Task: estimate the PBE result for BaHgO2 (R-3m) (+2.4% uniaxial strain along [1-100]).
Answer: electron effective mass 0.58 electron masses

Task: estimate the PBEsol result for GaP (P6₃mc, #186) (lattice parameters set to GaAs values).
Answer: bulk modulus 47 GPa
As measured, unstrained GaP (zinc blende, F-43m) has a bulk modulus of 87.5 GPa (single crystal, single-crystal XRD in diamond anvil cell).

Task: estimate the PBE0@PBE result for Si₃N₄ (Fd3̄m, #227) (lattice parameters set to Ge₃N₄ values).
Answer: computed smallest direct gap 4.715 eV
In the lab, unstrained Si3N4 (c (cubic), Fd-3m) shows a band gap of 4.8 eV.

Task: estimate the PBE+D3(BJ) result for WSeTe (P6₃mc, #186) (-1% uniaxial strain parallel to [112̄0]).
Answer: mean transverse strain 0.160 %

Task: estimate the PET-OMat-S (machine-learned potential) result for Ti₅MoC₆ (C2/m, #12).
Answer: lowest optical phonon at the zone centre (negative if imaginary) 177.4 cm⁻¹

Task: estimate the PBE+D3(BJ) result for VSnSe₄ (P3̄m1, #164).
Answer: lattice constant a 3.650 Å, lattice constant c 11.64 Å, density 6.004 g/cm³ and mean distance to the nearest neighbour 2.613 Å

Task: estimate the PBEsol result for Ba₂MnMoO₆ (Fm3̄m, #225) (ε_biax = +4.5% in the (001) plane).
Answer: magnetic moment 0.41 μB per atom

Q: What does PBE give for Y2ScAlO6 (P4/mmm)?
A: The formation energy is -3.11 eV per atom.

Q: What does PBE give for NiNbMo₂ (Fm3̄m, #225) (remark: doubtful)?
A: The mean Fermi velocity is 2.128 10⁵ m/s.

Task: estimate the GFN1-xTB (tight binding) result for ordered Sn₀.₅Ge₀.₂₅Si₀.₂₅ (P4̄m2, #115) (ε_biax = -1% in the (001) plane).
Answer: lowest optical phonon at the zone centre (negative if imaginary) 17.28 cm⁻¹

Q: What does PBE give for K₂HgTiTe₄ (I4̄2m, #121)?
A: The computed band gap is 1.09 eV.

Q: What does PBE+D3(BJ) give for SnPtS₃Se (P3m1, #156)?
A: The lattice constant a is 3.646 Å, the lattice constant c is 11.01 Å, the density is 6.406 g/cm³, the mean distance to the nearest neighbour is 2.511 Å, the shortest distance from Pt to its first shell of neighbours is 2.410 Å and the longest distance from Pt to its first shell of neighbours is 2.416 Å.